DFT results

We ran HSE on orthorhombic lead hafnate (Pbam) and found that its computed least direct gap is 3.91 eV. In the lab, it shows a band gap of 3.4 eV (perovskite, optical measurement).